Computed values

Within PBEsol, Ge₃N₂O₃ (space group Cmcm, no. 63) (remark: doubtful) is found to have a hole mass (harmonic mean over directions) of 0.806 m_e.

When bulk ZrTiO4 (alloy, Pbcn) is measured, the band gap is 3.65 eV (diffuse reflectance at room temperature). A (100)-oriented surface of ZrTiO₄ (zirconium titanate) (space group Pmma, no. 51) (9.7 Å film) was studied in HSE06, where its calculated band gap equals 3.8 eV.

Within SCAN, PbCSi₆ (space group R3m, no. 160) is found to have a density of states within about 0.4 eV of the Fermi level of 0.176 states/eV per atom.

Sn2S3Se (space group Imm2) was studied in HSEsol, where its calculated widest gap near the Fermi level equals 1.341 eV and its calculated gap between filled and empty levels equals 1.341 eV.

Measurements on bulk GaAs (sphalerite, F-43m) find a band gap of 1.42 eV (298 K). Within HSE06@PBE, a (112̄0)-oriented surface of WZ gallium arsenide (4.1 Å film) is found to have a calculated smallest direct gap of 2.445 eV.

As measured, TiO2 (rutile, P42/mnm) has an electron affinity of 3.9 eV (approximate). A (100)-oriented surface of rutile titanium dioxide (space group P4₂/mnm, no. 136) (11.5 Å film) was studied in r2SCAN, where its electron affinity equals 5.5 eV.

A neutral Hᵢ center in VMoS₂Se₂ (space group P6̄m2, no. 187) (24-atom cell) was studied in PBE+D3(BJ), where its largest shift of a host atom equals 0.208 Å.

Within LDA, a neutral Hᵢ center in B1 sodium iodide (32-atom cell, Na-rich) (remark: doubtful: it includes the strain energy of another functional's geometry) is found to have a defect formation energy of 1.9 eV.

A neutral O vacancy (4-fold site) in γ-HMnO2 (space group P21/c) (32-atom cell) was studied in PBEsol, where its net spin moment of the cell equals 0.000 μB and its largest spin moment on one atom equals 3.430 μB.

Within PBEsol, a neutral Al(In) center (site 1 of 2) in AlIn₂N₃ (space group P3m1, no. 156) (24-atom cell, from the pure elements) is found to have a defect formation energy of -2.9 eV.

As measured, SnS2 (2H, P-3m1) has a band gap of 2.2 eV (indirect). SnS₂ (tin disulfide) (space group I4₁/amd, no. 141) was studied in optB86b-vdW, where its calculated widest gap near the Fermi level equals 1.117 eV and its calculated gap between filled and empty levels equals 1.117 eV.

Within r2SCAN, a (001)-oriented surface of MoW₂Si₆ (space group C222, no. 21) (13.3 Å film) (remark: doubtful: it includes the strain energy of another functional's geometry) is found to have a surface energy of 2.1 J/m2.

Within PET-MAD-S 1.6 (machine-learned potential), Ge₄TeSe₃ (space group R3m, no. 160) is found to have a volume of 25 Å³/atom.

Within PET-MAD-S 1.6 (machine-learned potential), B11 AgZr (space group P4/nmm, no. 129) is found to have an energy of formation of -0.1 eV/atom.

Within PBEsol, a (100)-oriented surface of Bi₂Sr₄O (space group I4/mmm, no. 139) (10.1 Å film) is found to have a calculated band gap of 0.4 eV.

Within r2SCAN, Zr₃CN (space group R3c, no. 161) is found to have a lattice constant a of 5.698 Å and a lattice constant c of 15.96 Å.

A neutral V(Ir) center in IrRu₅ (space group R32, no. 155) (24-atom cell, Ir-rich) was studied in MACE-MPA-0 (machine-learned potential), where its defect formation energy equals 3.1 eV.

The (11-20) surface of MgRuN2 (space group R3m) (9.8 Å film) was studied in BLYP, where its ionization energy equals 3.6 eV.

AuK₅P₂ (space group P6₃/mmc, no. 194) was studied in PET-OMAD-S (machine-learned potential), where its energy of formation equals -0.4 eV/atom.

Within rev-vdW-DF2, a neutral As vacancy in TaAs (space group P-6m2) (36-atom cell, As-rich) (remark: doubtful: it includes the strain energy of another functional's geometry) is found to have a defect formation energy of 3.9 eV.

The (100) surface of Zr3Ga2 (space group P4/mbm) (3.6 Å film) was studied in PBE, where its density of states within about 0.2 eV of the Fermi level equals 1.515 states/eV per atom.

A neutral Ge(Sb) center (site 2 of 2) in a sheet of GeSb₂Se₄ (28-atom cell, from the pure elements) was studied in vdW-DF2 (remark: doubtful: it includes the strain energy of another functional's geometry), where its defect formation energy equals -0.5 eV.

A neutral V(Sb) center (site 6 of 6) in Al₅GaSb₆ (space group Pm, no. 6) (24-atom cell, from the pure elements) was studied in PBEsol, where its defect formation energy equals 3.2 eV.

CsTlSnF6 (space group P3m1) was studied in LDA, where its mean electron mass equals 1.44 m_e.